Crystal, Symmetry, Case, Functional, Remark, Calculated least direct gap [eV], measured
spinel MnCr2S4, -, -, SCAN, -, 1.01, -
ZrSe3, P21/m, on the r2SCAN+rVV10 structure, CAM-B3LYP, -, 4.03, -
cotunnite-type SrH2, -, -, revPBE, -, 3.94, -
NbS2Cl2, C2/m, -, B3LYP, it relaxed far from the starting structure, 3.08, -
rhombohedral Sb2Te3, R-3m, on the r2SCAN+rVV10 structure, G₀W₀@PBE, -, 0.39, -
spinel CdCr2O4, -, -, B3LYP, -, 4.30, -
Cs2AgBiBr6, Fm-3m, on the r2SCAN+rVV10 structure, LC-ωPBE, -, 7.65, "Cs2AgBiBr6 (Fm-3m): smallest direct gap 2.5 eV (film, optical absorption)"
Ba2V4Te3O18, C2/c, -, r²SCAN0, -, 5.35, -
halite (NaCl), -, -, r²SCAN-L, -, 5.79, band gap 8.5 eV
α-BeH2, Ibam, -, r²SCAN0, -, 7.79, -
anglesite (PbSO4), Pnma, -, r²SCANh, -, 5.78, -
Be3Al2Si6O18 beryl, -, -, B3LYP, -, 7.57, "band gap 8.9 eV (single crystal, 300 K, estimate from VUV reflection and luminescence excitation spectra)"
Bi2ZnB2O7, Pba2, r2SCAN-optimized structure, B3LYP, -, 4.38, -
Bi2Ga4O9, Pbam, -, BLYP, -, 2.94, band gap 2.75 eV (powder)
KPb2Cl5, P21/c, -, B3LYP, -, 4.86, band gap 4.79 eV (monoclinic)
Ba2CoWO6, Fm-3m, -, PBE0, -, 4.31, -
RbInS2, C2/c, -, PBE0, -, 3.91, -
In6S7, P21/m, -, r²SCANh, -, 0.92, band gap 0.75 eV (intrinsic dark conductivity)
rock-salt SnTe, Fm-3m, r2SCAN-optimized structure, r²SCAN0, -, 0.84, "band gap 0.18 eV (NaCl type, 300 K)"
chalcopyrite AgInSe2, I-42d, cell and ions relaxed in r2SCAN+rVV10, LC-ωPBE, -, 5.36, "band gap 1.24 eV (chalcopyrite, 300 K)"
rock-salt SrO, -, r2SCAN-optimized structure, G₀W₀@r²SCAN, -, 5.78, "smallest direct gap 5.79 eV (NaCl type, single crystal, 2 K, direct gap at X point)"
monazite CePO4, -, -, r²SCAN+D4, -, 0.94, -
alpha′-Ga2S3, Cc, -, rev-vdW-DF2, -, 1.62, band gap 2.8 eV
yellow-phase CsSnI3, Pnma, cell and ions relaxed in r2SCAN+rVV10, TASK, -, 3.13, -